Computed values

* LaAgBi2 [P4/nmm]: HSE calculated band gap 0.00 eV
* trigonal ZrHf2S3Se3 [P3m1, #156], with the lattice vectors of ZrPt2S3Se3: EV93 calculated band gap 0.37 eV
* rhombohedral ZrSe2 (zirconium diselenide) [R-3m, #166]: LDA (VWN) calculated band gap 0.17 eV [measured: ZrSe2 (1T, P-3m1): band gap = 1.2 eV]
* rhombohedral ScNaSe2 [R3m, #160], with the lattice vectors of ScAgSe2: GGA-PBEsol calculated band gap 1.46 eV
* cubic Na3AgI3Br [Pm-3m, #221]: r²SCAN+D3(BJ) calculated band gap 1.38 eV
* BaPtN [P42/mmc]: r²SCAN calculated band gap 0.00 eV
* SrHfF6 [Fm-3m], started as Fm-3m: r²SCAN+D3(BJ)-ATM calculated band gap 8.06 eV
* monoclinic YScGe2O7 [C2, #5], (001)-plane biaxial strain: -1.6%: HSE calculated band gap 6.12 eV